First-principles data

Crystal; Symmetry; System; Theory; Average volume per atom [Å³/atom]; measured
orthorhombic NaNb2O5; Cmmm, #65; -; MACE-MPA-0 (machine-learned potential); 13; -
Pt2Ni2GeSi; P-6m2; -; GGA-PBE; 13; -
K2RbBiCl6; Fm-3m; -; PET-MAD-S 1.6 (machine-learned potential); 38; -
orthorhombic ordered In0.5Ga0.5Te; I222, #23; +1% uniaxial strain along [100]; PET-OMat-S (machine-learned potential); 31; -
NbP; P-6m2; +0.5% biaxial strain in the (0001) plane; PET-OMAD-S (machine-learned potential); 16; -
TiTa2NbO8; Immm; +3% uniaxial strain along [100]; GGA-PBEsol; 11; -
monoclinic In3AlN3As; Pm, #6; -; GGA-PBE; 17; -
orthorhombic V3CB2; Amm2, #38; -; PET-OMAD-S (machine-learned potential); 10; -
orthorhombic ordered HgS0.5Te0.5; Pmmn, #59; -; LDA; 23; -
wurtzite GaN; P63mc; -; GGA-PBEsol; 11; volume 11.52 Å³/atom (diffraction)
epsilon-indium monoselenide; -; +1% biaxial strain in the (0001) plane; CHGNet 0.3.0+D3(BJ) (machine-learned potential); 29; -
trigonal YLuAl2O6; P-3m1, #164; +2% biaxial strain in the (0001) plane; MACE-MPA-0 (machine-learned potential); 12; -
trigonal VSnPtSe6; P3m1, #156; +2% biaxial strain in the (0001) plane; rev-vdW-DF2; 23; -
columbite-type tin dioxide; -; at 7.5 GPa; GGA-PBEsol; 12; SnO2 (P42/mnm) at ambient pressure: volume 11.91 Å³/atom (diffraction)
Mg3ZnO4; C2/m; C2/m order with 46% unlike pairs; RPBE; 10; -
cubic PbHfO3; Pm-3m; at 4 GPa; GGA-PBEsol; 14; PbHfO3 (Pbam) at ambient pressure: volume 14.10 Å³/atom (100 K, diffraction)
orthorhombic TiTa2NbC4; Cmmm, #65; +1.6% biaxial strain in the (001) plane; LDA; 11; -
Sc2O3; R-3c; +2% uniaxial strain along [0001]; GGA-PBEsol; 12; unstrained Sc2O3 (Ia-3): volume 11.96 Å³/atom (diffraction)
tetragonal La2MnAlO6; P4/mmm, #123; at 8 GPa; GGA-PBEsol; 11; -
RuFeNiAl; F-43m; -; MACE-MPA-0 (machine-learned potential); 13; -
Hg5S4Te; I-4m2; -; Stillinger-Weber (force field); 27; -
cubic TiFe; Pm-3m, #221; -; GGA-PBEsol; 12; volume 13.18 Å³/atom (diffraction)
SiGe7; Pmm2; -; GGA-PBE; 23; -
tetragonal ordered Cd0.25Hg0.75Te; P-4m2, #115; -; PET-OMat-S (machine-learned potential); 37; -